First-principles data

Formula & Symmetry & System & observed & Theory & Remark & Result \\
\hline
Sr2HfPtO6 & C2/m & +3% biaxial strain in the (001) plane, other dimensions held & - & HSE06 & - & calculated band gap 3.23 eV \\
GeBi2SeTe3 & R3m, no. 160 & - & - & GFN1-xTB (tight binding) & - & volume 27.3 Å³ per atom \\
La2Y2Sn2O & I4/mmm, no. 139 & - & - & PBEsol & - & elastic constant C33 119.3 GPa; elastic constant C44 24.32 GPa; Poisson's ratio (Hill average) 0.285; longitudinal speed of sound in a polycrystal 4.364 km/s; transverse speed of sound in a polycrystal 2.392 km/s; elastic Debye temperature 268.1 K \\
CaTiNi2 & P4/mmm, no. 123 & - & - & HSE12 & - & density of states within about 0.2 eV of the Fermi level 0.448 states/eV per atom; mean Fermi velocity 4.144 10⁵ m/s \\
BaPtCd3 & I4mm, no. 107 & - & - & r2SCAN & doubtful & lattice constant c 12.58 Å \\
Cd7S4Te3 & R3m, no. 160 & - & - & HISS & - & calculated smallest direct gap 0.927 eV \\
AgAl2AsSe2 & I-4m2, no. 119 & - & - & PBEsol & without LO-TO splitting & highest zone-center phonon frequency 394 cm⁻¹ \\
InBi3Sb4O12 & P1, no. 1 & - & - & r2SCAN & - & mean electron effective mass 0.89 electron masses \\
ScZn2Al & P4/mmm & - & - & HSE06 & - & calculated band gap 0.00 eV \\
NaBaAgSnSe4 & I-4 & - & - & SevenNet-0 (machine-learned potential) & - & shear modulus (Hill average) 6.06 GPa; Young's modulus (Hill average) 16.90 GPa; elastic constant C11 46.94 GPa; elastic constant C12 24.80 GPa; elastic constant C13 18.44 GPa; elastic constant C33 31.90 GPa \\
Hg2Pd3 & C2/m, no. 12 & lattice parameters set to Hg2Ag3 values & - & HISS & - & calculated band gap 0.00 eV \\
ordered TaAs0.75P1.25 & P1, no. 1 & - & - & PBEsol & - & transverse speed of sound in a polycrystal 3.496 km/s; elastic Debye temperature 453.4 K \\
RbAgZnS2 & C2/c, no. 15 & lattice parameters set to RbNaZnS2 values & unstrained RbAgZnS2 (alloy, I4/mmm): band gap = 2.05 eV (UV-vis diffuse reflectance) & DD-r2SCANH+SOC & - & calculated band gap 2.67 eV \\
RuSe2 & P42/mnm & - & - & MACE-MPA-0 (machine-learned potential) & without LO-TO splitting & highest zone-center phonon frequency 251 cm⁻¹ \\
Ca2BiIO6 & R3, no. 146 & - & - & LAK & - & hole mass (harmonic mean over directions) 0.425 m_e \\
Pb3CdSSe3 & Imm2 & -0.5% biaxial strain in the (001) plane & - & HSE12 & - & calculated band gap 1.48 eV \\
gallium orthovanadate (GaVO4) & Cmcm, no. 63 & - & - & HSE06 & - & volume 11.5 Å³ per atom \\
Ta4W2Mo3 & P-3m1, no. 164 & - & - & PBEsol & - & elastic constant C33 383.8 GPa; elastic constant C44 121.8 GPa; Poisson's ratio (Hill average) 0.319; longitudinal speed of sound in a polycrystal 5.059 km/s; transverse speed of sound in a polycrystal 2.609 km/s; elastic Debye temperature 343.0 K \\
YbNi4Zn & F-43m, no. 216 & - & - & BEEF-vdW & doubtful; 4f moments left out & net magnetic moment 0.09 μB per atom \\
BaPtS6 & P-1, no. 2 & - & - & HSE06 & - & lattice constant a 5.602 Å; lattice constant b 5.971 Å; lattice constant c 7.811 Å; density 3.600 g/cm³; mean distance to the nearest neighbour 2.228 Å \\
TiTa2Mo3 & Cmm2, no. 35 & - & - & r2SCAN & - & lattice constant a 3.180 Å; lattice constant b 4.594 Å; lattice constant c 13.59 Å; density 11.67 g/cm³; mean distance to the nearest neighbour 2.720 Å \\
CaBO3 & P1, no. 1 & - & - & r2SCAN & doubtful & mean electron effective mass 3.45 electron masses \\
hexagonal boron nitride & - & +1.2% [1-100] uniaxial strain & - & r2SCAN+rVV10 & - & energy relative to the unstrained cell 3.344 meV/atom; uniaxial stress, positive in tension 10.45 GPa \\
Hf2MoCu & Fm-3m, no. 225 & lattice parameters set to Hf2MoPd values & - & SCAN & - & density of states within about 0.2 eV of the Fermi level 0.670 states/eV per atom; mean Fermi velocity 4.296 10⁵ m/s \\
MnPt5 & Cmmm & +2% biaxial strain in the (010) plane & - & r2SCAN & - & longest distance from Mn to its first shell of neighbours 2.820 Å; strain normal to the (010) plane -2.455 % \\
epsilon-trinickel nitride & - & under biaxial strain of +2.4% in the (10-10) plane & - & HSE06 & - & volume 9.8 Å³ per atom \\
Pd2Tl3 & P-3m1 & -2.4% biaxial strain in the (10-10) plane & - & vdW-DF & without LO-TO splitting & highest zone-center phonon frequency 138 cm⁻¹ \\
LaPt2PdSi2 & P-3m1, no. 164 & - & - & HSE06 & doubtful: it includes the strain energy of another functional's geometry & formation energy -1.11 eV per atom \\
BaPtAs2O8 & C2/m, no. 12 & - & - & LMBJ & - & calculated smallest direct gap 2.997 eV \\
HfSc3Ta4Ga4 & I4mm, no. 107 & under uniaxial strain of -4.5% in the [100] direction, other dimensions fixed & - & PBEsol & - & density of states within about 0.4 eV of the Fermi level 0.770 states/eV per atom; energy relative to the unstrained cell 35.46 meV/atom; uniaxial stress, positive in tension -14.01 GPa \\
KInCl4 & I-4, no. 82 & - & - & HSE06 & doubtful: it relaxed to a cell whose proportions differ from the given one's by over 8%; without LO-TO splitting & highest zone-center phonon frequency 324 cm⁻¹ \\
GeS2 & I-42d & - & - & HSE06 & - & lowest optical phonon at the zone centre (negative if imaginary) 97.55 cm⁻¹ \\